{"formula": "MnRh2S4", "sg": "Fd-3m, #227", "xc": "r2SCAN+rVV10", "E_form [eV per atom]": -0.77}
{"formula": "HfAuGa", "sg": "Pnma, #62", "xc": "r²SCAN", "magnetic moment [μB/atom]": 0.00}
{"formula": "K5SiP3", "sg": "P21/c", "xc": "LAK", "magnetic moment [μB/atom]": 0.00}
{"formula": "Ag2CoGe2Te5", "sg": "Cm, #8", "xc": "r2SCAN+rVV10", "E_form [eV per atom]": -0.08}
{"formula": "NdRuSi2", "sg": "P21/m, #11", "xc": "r²SCAN", "remark": "4f moments left out", "magnetic moment [μB/atom]": 0.00}
{"formula": "Mn3Si6O16", "sg": "P1, #1", "xc": "r2SCAN+U+rVV10", "magnetic moment [μB/atom]": 0.00}
{"formula": "NiV2O6", "sg": "P21/c", "xc": "r2SCAN+U", "V/N [A^3/atom]": 10.4, "experiment": "NiV2O6 (P-1): volume = 10.88 Å³/atom (diffraction)"}
{"formula": "CoRuWTe6", "sg": "P21, #4", "xc": "r2SCAN+rVV10", "remark": "the magnetic order is undecided", "magnetic moment [μB/atom]": 0.00}
{"formula": "Zr2Cr3Si5", "sg": "Fmmm, #69", "xc": "r²SCAN", "mass density [g cm⁻³]": 5.24, "energy relative to competing phases [meV atom⁻¹]": 340, "cohesive energy of the solid [eV per atom]": 4.71, "density of states at the Fermi level [per eV per atom]": 0.50}
{"formula": "HfWO5", "sg": "P-1, #2", "xc": "r²SCAN", "E_form [eV per atom]": -2.92}
{"formula": "Mn2Hf3MoN3", "sg": "Cmme, #67", "xc": "GGA-PBEsol", "mass density [g cm⁻³]": 12.17, "energy relative to competing phases [meV atom⁻¹]": 105, "density of states at the Fermi level [per eV per atom]": 0.45}
{"formula": "BaMnSc2S5", "sg": "Pnnm, #58", "xc": "r2SCAN+U+rVV10", "mass density [g cm⁻³]": 3.67, "energy relative to competing phases [meV atom⁻¹]": 9}
{"formula": "AlRhZrO5", "sg": "P21/c", "xc": "r²SCAN", "mass density [g cm⁻³]": 6.01, "energy relative to competing phases [meV atom⁻¹]": 77, "cohesive energy of the solid [eV per atom]": 6.27}
{"formula": "MgAl3O", "sg": "P21/m", "xc": "r²SCAN", "computed band-gap energy [eV]": 0.00}
{"formula": "(11-1)-oriented ordered Hg0.5Cd0.5O surface", "sg": "C2/m, #12", "xc": "r2SCAN+rVV10", "valence band maximum below the vacuum level [eV]": 5.48}
{"formula": "Zn2Ni2O5", "sg": "Cm", "xc": "r2SCAN+U", "computed band-gap energy [eV]": 0.00}
{"formula": "(110)-oriented La2Ni2In surface", "sg": "Pbam, #55", "case": "treated as non-magnetic", "xc": "r²SCAN", "workfunction [eV]": 3.31}
{"formula": "Mg3P2", "sg": "P-3m1, #164", "xc": "r2SCAN+rVV10", "E_form [eV per atom]": -0.78, "experiment": "Mg3P2 (Ia-3): formation enthalpy = -464.42 kJ/mol (298 K)"}
{"formula": "Mn2NiAl3", "sg": "P-3m1", "xc": "r²SCAN", "E_form [eV per atom]": -0.38}
{"formula": "BaLaTc2O5N", "sg": "P4/mmm, #123", "xc": "HSE06", "E_form [eV per atom]": -2.09}
{"formula": "Rh2Nb4O15", "sg": "C2/c, #15", "xc": "r²SCAN", "magnetic moment [μB/atom]": 0.00}
{"formula": "Lu2V3Ge4", "sg": "Pnma, #62", "xc": "r²SCAN", "maximum magnetic moment on an individual atom [μB]": 1.57, "magnetization [T]": 0.00, "magnitude of the spin polarization at the Fermi level [%]": 0.00}
{"formula": "YNi4PSe4", "sg": "R3, #146", "xc": "r2SCAN+rVV10", "remark": "the magnetic order is undecided", "magnetic moment [μB/atom]": 0.09}
{"formula": "Ga2IrO6", "sg": "P42/mnm, #136", "xc": "r²SCAN", "modulus of elasticity in shear [GPa]": 97, "elastic modulus [GPa]": 256}